Computed values

formula, symmetry, system, theory, remark, result, lab value
AgCdCuS2Se2Sn, P1, -, DFT (r2SCAN), -, average volume per atom 24.4 Å3/atom, -
indium aluminum antimonide InAlSb2, P-4m2, at 3 gigapascals, hybrid DFT (HSE06), -, computed minimum direct band gap 1.600 eV, -
SbSeBr, P21/m, -, rVV10, -, computed minimum direct band gap 1.020 eV, -
Pd, Fm-3m, +2.4% uniaxial strain along [110], DFT (r2SCAN), -, density of states within about 0.2 eV of the Fermi energy 2.116 states/eV per atom; mean Fermi speed 2.966 10⁵ m/s; ħω_p (directional average) 7.359 eV; ρ0λ averaged over transport directions 4.350 10⁻¹⁶ Ω m²; ΔE vs. the undeformed cell 2.732 meV per atom; axial stress under uniaxial loading (tensile positive) 2.143 GPa, unstrained Pd (Fm-3m): plasma energy 5.5 eV
silver bismuth fluoride AgBiF4, P4/mmm, -, rMS-RPBEl, -, average volume per atom 16.2 Å3/atom, -
hafnium zirconium carbide HfZr2C2, R-3m, cell parameters taken from HfTi2C2, DFT-PBEsol, -, "density of states within about 0.2 eV of the Fermi energy 0.384 states/eV per atom; ħω_p (directional average) 3.396 eV; bare in-plane plasma frequency ωp,ab 3.543 eV; Drude plasma energy ħω_p along the c axis 3.081 eV; ρ0λ averaged over transport directions 18.52 10⁻¹⁶ Ω m²; resistivity–mean free path product in the basal plane 16.99 10⁻¹⁶ Ω m²", -
V-Ru-Mo compound V6RuMo, Amm2, -, MACE-MPA-0 (machine-learned potential), without LO-TO splitting, highest-frequency Γ mode without LO–TO splitting 282 cm⁻¹, -
zirconium niobium tantalum germanide ZrNbTa2Ge2, P4mm, -, HSEsol, -, computed Eg 0.00 eV, -
Nb-Ir compound NbIr2, I4/mmm, -, MACE-MPA-0 (machine-learned potential), -, average volume per atom 16.2 Å3/atom, -
Sc-Co-Ga compound Sc3Co2Ga, P4/mmm, -2.4% [001] uniaxial strain, DFT (r2SCAN), -, mean strain normal to the load axis 0.735 %, -
LaPtGe2As, I4mm, -, hybrid DFT (HSE06), -, average volume per atom 20.4 Å3/atom, -
open-framework elemental silicon (Si24), Cmcm, -1.6% [010] uniaxial strain, spline MEAM (force field), without LO-TO splitting, highest-frequency Γ mode without LO–TO splitting 650 cm⁻¹, "unstrained Si (diamond cubic, Fd-3m): highest zone-centre phonon 520 cm⁻¹ (single crystal, micro-Raman)"
Hf-Zr-Mo-Ga compound HfZrMoGa, P4mm, -, DFT (r2SCAN), -, ΔEf -0.37 eV/atom, -
Al3InPSb3, R3m, -, SCAN, -, computed minimum direct band gap 1.001 eV, -
Au-Zr-Al compound Au2ZrAl, P4/mmm, -, DFT (r2SCAN), -, average volume per atom 17.7 Å3/atom, -
indium aluminum selenide InAl2Se3, C2/m, -, PET-OMat-S+D3(BJ) (machine-learned potential), -, bulk modulus K 23 GPa, -